First-principles data

HfCrSi2C4 (P3m1) by MACE-MPA-0 (machine-learned potential) (remark: without LO-TO splitting) -> highest Γ-point phonon frequency 645 1/cm
Pt3Cu5 (R-3m) by EAM (force field) -> bulk modulus K 170 GPa
Cs4H3Br (Pmmm) by PET-MAD-S 1.6 (machine-learned potential) -> volume 38.1 Å^3/atom
Pt2Pd2In (Immm) by HSE12 -> volume 15.8 Å^3/atom
BSi2Bi (I-42d) by PET-OMAD-S (machine-learned potential) -> single-crystal elastic constant C44 62.49 GPa, polycrystalline Poisson's ratio ν (Hill average) 0.270, longitudinal wave velocity of the polycrystalline aggregate 5.006 km/s, vt (polycrystal) 2.809 km/s, Debye temperature from elastic wave velocities 348.1 K
Mo2GeSi3 (Amm2) by GGA-PBEsol (remark: without LO-TO splitting) -> highest Γ-point phonon frequency 409 1/cm
SrNiF6 (R-3) by DD-RSH-CAM -> theoretical minimum direct band gap 8.284 eV
KLaTe2 (R3m) by GGA-PBEsol -> hole conductivity effective mass (directional harmonic mean) 0.567 mₑ, modulus of rigidity (Hill average) 13.77 GPa, VRH-averaged elastic modulus E 35.16 GPa, single-crystal elastic constant C11 47.54 GPa, single-crystal elastic constant C12 18.19 GPa
YScCu (I4mm) by HSE -> theoretical energy gap 0.00 eV
copper(I) dicyanamide (Cmcm), (010) biaxial strain, ε = -1% by r2SCAN+D3(BJ) (remark: doubtful: it relaxed to a cell whose proportions differ from the given one's by over 8%; without LO-TO splitting) -> highest Γ-point phonon frequency 2403 1/cm; vs experimental value: unstrained CuC2N3 (Cmcm): highest zone-centre phonon 2294 cm⁻¹ (powder, Raman and infrared spectroscopy)
SmLa2O4Br (P4/mmm) by GGA-PBEsol -> DOS within ~0.2 eV of EF 0.762 states/eV per atom, degree of spin polarisation around EF 100 %, modulus of rigidity (Hill average) 23.10 GPa, VRH-averaged elastic modulus E 61.21 GPa, single-crystal elastic constant C11 148.5 GPa, single-crystal elastic constant C12 55.87 GPa
YRuPdSi2 (I-4m2) by AM05 -> theoretical energy gap 0.00 eV